Simulation summary

tetragonal BaC2 [I4/mmm] was studied in r²SCAN, where its V/N equals 23.6 A^3/atom.
Within r2SCAN0, bixbyite indium oxide [Ia-3] is found to have a V/N of 12.8 A^3/atom. Measurements on it find a volume of 12.94 Å³/atom (diffraction).
Within RPBE, tetragonal strontium molybdate is found to have a V/N of 16.0 A^3/atom. When SrMoO4 (I41/a) is measured, the volume is 14.71 Å³/atom (diffraction).
Within optB86b-vdW, defect chalcopyrite cadmium indium telluride [I-4] is found to have a V/N of 35.4 A^3/atom. As measured, CdIn2Te4 (I-4) has a volume of 34.10 Å³/atom (diffraction).
M-fergusonite samarium niobate was studied in revPBE+D3, where its V/N equals 13.0 A^3/atom.
gamma-silver tungstate [Fd-3m] was studied in r2SCAN+rVV10, where its V/N equals 14.3 A^3/atom.
LiGaSe2 (lithium gallium selenide) [Pna2_1] was studied in HSE, where its V/N equals 23.5 A^3/atom. In the lab, it shows a volume of 22.98 Å³/atom (diffraction).
orthorhombic antimony selenide [Pnma] was studied in rVV10, where its V/N equals 29.0 A^3/atom. In the lab, Sb2Se3 (Pnma) shows a volume of 26.92 Å³/atom (diffraction).